First-principles data

Ti2MoFe in P2/m, No. 10, uniaxial strain ∥ [001]: -1%
functional: DFT (PBE)
lattice parameter along the a axis: 2.777 Å
b-axis length: 4.146 Å
length of lattice vector c: 5.090 Å
density ρ: 7.084 g/cm3
average distance from each atom to its closest neighbor: 2.567 Å
shortest Mo–X distance (X in the first shell): 2.604 Å

La2PtCdGe2 in P-6m2, No. 187
functional: DFT (PBEsol)
lattice parameter along the a axis: 4.423 Å
length of lattice vector c: 8.362 Å
density ρ: 8.563 g/cm3
average distance from each atom to its closest neighbor: 2.759 Å

Al2AsSb in P3m1, No. 156, uniaxial strain ∥ [1-100]: -1%
functional: DFT-LDA
lattice parameter along the a axis: 4.123 Å
length of lattice vector c: 13.71 Å
density ρ: 4.096 g/cm3
average distance from each atom to its closest neighbor: 2.512 Å
shortest As–X distance (X in the first shell): 2.456 Å
longest As bond length in the first coordination shell: 2.507 Å

CsMnI3 in P63/mmc, No. 194, +3% equibiaxial strain in (0001)
functional: DFT (r2SCAN)
lattice parameter along the a axis: 8.534 Å
length of lattice vector c: 6.894 Å
density ρ: 4.342 g/cm3
average distance from each atom to its closest neighbor: 3.188 Å
shortest Mn–X distance (X in the first shell): 2.918 Å
longest Mn bond length in the first coordination shell: 2.918 Å
measured: unstrained CsMnI3 (P63/mmc): a = 8.19, c = 6.958 Å (diffraction)

LiNbO2 in P63/mmc, -1% biaxial strain in the (0001) plane
functional: DFT (PBE)
lattice parameter along the a axis: 2.890 Å
length of lattice vector c: 10.55 Å
density ρ: 5.736 g/cm3
average distance from each atom to its closest neighbor: 2.122 Å
shortest O–X distance (X in the first shell): 2.116 Å
longest O bond length in the first coordination shell: 2.138 Å
measured: unstrained LiNbO2 (hexagonal, P63/mmc): a = 2.906, c = 10.447 Å (X-ray powder diffraction)

SnGeSSe in Pm, No. 6, +2% equibiaxial strain in (001)
functional: rev-vdW-DF2
lattice parameter along the a axis: 9.013 Å
b-axis length: 4.022 Å
length of lattice vector c: 10.98 Å
density ρ: 5.046 g/cm3
average distance from each atom to its closest neighbor: 2.584 Å
shortest Se–X distance (X in the first shell): 2.581 Å

rock-salt NbC in Fm-3m, No. 225
functional: DFT-LDA
lattice parameter along the a axis: 4.416 Å
density ρ: 8.094 g/cm3
average distance from each atom to its closest neighbor: 2.208 Å
measured: a = 4.458 Å (fcc), density = 7.85 g/cm³ (face-centred cubic)

Ag2Sn3 in P-3m1, No. 164
functional: DFT (PBE)
lattice parameter along the a axis: 4.666 Å
length of lattice vector c: 6.698 Å
density ρ: 7.520 g/cm3
average distance from each atom to its closest neighbor: 2.917 Å
shortest Sn–X distance (X in the first shell): 2.899 Å
longest Sn bond length in the first coordination shell: 3.654 Å

LaRu4P12 in Im-3, No. 204, -0.8% equibiaxial strain in (111)
functional: DFT (r2SCAN)
lattice parameter along the a axis: 8.049 Å
density ρ: 5.828 g/cm3
average distance from each atom to its closest neighbor: 2.342 Å
shortest P–X distance (X in the first shell): 2.276 Å
longest P bond length in the first coordination shell: 2.363 Å
strain perpendicular to the (111) plane: 0.489 %
measured: unstrained LaRu4P12 (filled skutterudite, Im-3): a = 8.061 Å (300 K, synchrotron diffraction)

LaNbS4 in I-4m2, No. 119, at 3 GPa
functional: DFT (PBEsol)
lattice parameter along the a axis: 5.023 Å
length of lattice vector c: 12.26 Å
density ρ: 3.866 g/cm3
average distance from each atom to its closest neighbor: 2.447 Å
La-site bond length averaged over the 6 nearest neighbours: 2.723 Å

CrFeB8 in C2/m, No. 12
functional: DFT (PBE)
lattice parameter along the a axis: 7.114 Å
b-axis length: 2.952 Å
length of lattice vector c: 7.096 Å
density ρ: 4.378 g/cm3
average distance from each atom to its closest neighbor: 1.782 Å
β (conventional cell): 98.45 degrees

TiWN in P3m1, -1.5% uniaxial strain along [0001]
functional: DFT (PBE)
lattice parameter along the a axis: 3.020 Å
length of lattice vector c: 4.636 Å
density ρ: 11.14 g/cm3
average distance from each atom to its closest neighbor: 2.091 Å
shortest Ti–X distance (X in the first shell): 2.074 Å
longest Ti bond length in the first coordination shell: 2.074 Å